Simulation summary

revPBE run on L10 NiPt in #123, (101) facet, 17.4 Å thick film finished: workfunction = 5.1 eV
DFT-PBE run on Cu₃Sn in #194, (0001) facet, 6.4 Å thick film finished: N(E) within ~0.2 eV of EF = 0.388 states/eV per atom
revPBE+D3(BJ) run on Bi₂Ca in #63 finished: E_form = -0.6 eV/atom
DFT-r2SCAN run on Re₂Y in #194, (10-10) facet, 9.4 Å thick film finished: workfunction = 3.1 eV
DFT-PBE run on rutile GeO₂ in #136, neutral Ge vacancy, 24-atom supercell finished: average outward displacement of the defect's nearest neighbors = 0.084 Å, largest host-atom relaxation distance = 0.106 Å
RPBE run on L10 AgAu in P4/mmm, (101) surface, 9.6 Å film finished: calculated band gap Eg = 0.0 eV
DFT-PBE run on AgCu₂Ni₃Sn₂ in #65 finished: N(E) within ~0.4 eV of EF = 0.514 states/eV per atom
DFT-PBE run on Al₂AsIn₃P₄ in #8, Hg incorporated on the In sublattice (site 2 of 3), substitution level 1/9 (remark: doubtful: it includes the strain energy of another functional's geometry) finished: substitutional energy = 1.5 eV
DFT (LDA) run on ordered WS₀.₅Se₁.₅ in #156 finished: calculated largest gap near EF = 0.748 eV, calculated highest occupied to lowest unoccupied eigenvalue gap = 0.748 eV
PBEsol+D3(BJ) run on GaAlAsSb in R3m, (11-20) surface, 8.4 Å film (remark: doubtful: it includes the strain energy of another functional's geometry) finished: surface energy per unit area = 0.8 J/m2
DFT-PBEsol run on Co₂Fe₃ in #69 finished: largest atomic spin magnetic moment = 2.484 μ_B
DFT (LDA) run on monoclinic CoGe in #12 finished: calculated band gap Eg = 0.0 eV [measured: CoGe (P213): band gap = 0 eV (metallic, no gap)]
DFT-PBEsol run on Sr2HfTiO6 in Fm-3m finished: mean atomic volume = 13 A^3/atom
TPSS run on PtPdSi in I-4m2, neutral Pd-on-Pt antisite, 24-atom cell finished: N(E) within ~0.4 eV of EF = 0.423 states/eV per atom
DFT-PBEsol run on wurtzite CdS, (10-10) facet, 3.6 Å thick film finished: electron affinity (EA) = 3.8 eV [measured: CdS (P63mc): electron affinity = 4.5 eV]
DFT-r2SCAN run on CoNiSi in #31 finished: N(E) within ~0.4 eV of EF = 0.725 states/eV per atom
MACE-MPA-0 (machine-learned potential) run on Co2Pd in I4/mmm, (110) surface, 7.5 Å film finished: surface energy per unit area = 1.8 J/m2
DFT-r2SCAN run on AlO₃Sc in #167 finished: electron effective mass m* = 2.25 m0
DFT-r2SCAN run on CMoN₂Nb₃ in #107, neutral Nb vacancy (5-fold site), 35-atom supercell finished: N(E) within ~0.4 eV of EF = 0.492 states/eV per atom
DFT-r2SCAN run on NbO₄W in #65, (010) facet, 14.1 Å thick film finished: surface energy per unit area = 1.3 J/m2
DFT (LDA) run on InGaSe2 in P3m1, sheet, 1 layer finished: cleavage energy Ecl = 0.2 J/m2
rigid-ion Morse (force field) run on ordered Mg₀.₅Zn₀.₅O in #156, (11-20) facet, 8.2 Å thick film finished: surface energy per unit area = 1.3 J/m2
HSE06@PBE run on hexagonal O₃Y₂ in #164, (0001) facet, 17.7 Å thick film finished: calculated lowest direct band-gap energy E_dir = 5.777 eV [measured: bulk O3Y2 (Ia-3): band gap = 5.6 eV (approximate)]
DFT (LDA) run on CHf₄N₄Ti in #8, neutral native C interstitial, pure-element reservoirs, 30-atom supercell (remark: doubtful: it includes the strain energy of another functional's geometry) finished: defect formation enthalpy ΔHf = 3.2 eV